DFT results

Task: estimate the PBE+D3(BJ) result for alpha-BeCl2 in Ibam.
Answer: volume 22.0 Å³ per atom
In experiments on it, the volume is 22.58 Å³/atom (diffraction).

Q: What does PBE+D4 give for a two-dimensional (2D) nanosheet of AlN?
A: The mean in-plane stiffness (2D Young's modulus) is 115.2 N/m.

Q: What does TPSS give for vacancy-ordered double perovskite Cs₂GeCl₆?
A: The volume is 33.2 Å³ per atom.
In experiments on Cs2GeCl6 (Fm-3m), the volume is 29.56 Å³/atom (diffraction).

Task: estimate the MACE-MPA-0 (machine-learned potential) result for cubic HfO₂.
Answer: volume 10.9 Å³ per atom
When HfO2 (Fm-3m) is measured, the volume is 11.15 Å³/atom (diffraction).

Task: estimate the RPBE+U result for a two-dimensional (2D) nanosheet of CrOCl (biaxial strain ε∥ = +0.8%).
Answer: calculated bandgap 1.93 eV

Task: estimate the r²SCAN result for SnZrP₂I₂ in Pm, no. 6 (remark: doubtful).
Answer: near-Fermi-level density of states (DOS, window half-width ≈ 0.2 eV) 0.251 states/eV per atom

Q: What does PBE0@PBE give for W4SSe7 in P3m1 (-2.4% biaxial strain in the (0001) plane)?
A: The calculated minimum direct band gap is 2.735 eV.

Q: What does PET-OMAD-S (machine-learned potential) give for ordered Hf₀.₅Ti₀.₅Ge in R3̄m, no. 166?
A: The elastic tensor component C44 is 90.93 GPa, the Poisson's ratio (Voigt–Reuss–Hill average) is 0.302, the longitudinal sound velocity vl (polycrystalline) is 4.645 km s⁻¹, the vt (polycrystal) is 2.473 km s⁻¹ and the Debye temperature from elastic wave velocities is 314.0 K.